DFT results

We ran DFT (PBE) on monoclinic ordered VTa0.5Nb0.5O4 in C2/m (+3% uniaxial strain along [100], other dimensions held) and found that its density of states within about 0.4 eV of the Fermi energy is 0.503 states/eV per atom, its spin polarisation of the electronic states near the Fermi level is 87.99 %, its maximum local spin moment is 1.704 μB, its strain energy is 7.583 meV atom⁻¹ and its σ (uniaxial, tension positive) is 7.676 GPa.

When orthorhombic FeNi3B2 in Fmm2 (+3% uniaxial strain along [010], other dimensions held) is calculated with AM05 (remark: not the ground state), the density of states within about 0.2 eV of the Fermi energy is 0.816 states/eV per atom, the spin polarisation of the electronic states near the Fermi level is -30.97 % and the maximum local spin moment is 1.934 μB.

In the lab, HfO2 (Fm-3m) at ambient pressure shows a volume of 11.15 Å³/atom (diffraction). When cubic hafnia in Fm-3m (at 6 GPa) is calculated with DFT (PBEsol), the mean atomic volume is 10.5 Å^3/atom.

We ran PET-OMAD-S (machine-learned potential) on Li3Ag3Sn2 in Pmm2 and found that its ΔE_f is -0.28 eV/atom.

When HfMoTi2O8 in P422 is calculated with HSE06 hybrid DFT, the net magnetic moment μ is 0.17 μ_B/atom.

We ran DFT (PBE) on monoclinic Hf3Ta2NbC6 in C2/m (-2% biaxial strain in the (001) plane) and found that its mean atomic volume is 11.5 Å^3/atom.

We ran DFT (PBE) on monoclinic Ru2Co4NiPt in P2/m and found that its shortest Pt–X distance (X in the first shell) is 2.584 Å and its longest Pt–neighbour distance in the first coordination sphere is 2.700 Å.

We ran PBE+D3(BJ) on monoclinic ordered W0.5Mo0.5S1.25Te0.75 in Cm (+1.5% biaxial strain in the (010) plane, other dimensions held) and found that its reciprocal of the direction-averaged inverse hole effective mass is 1.206 m_e, its strain energy is 3.261 meV atom⁻¹ and its mean in-plane normal stress in the tension-positive convention is 1.754 GPa.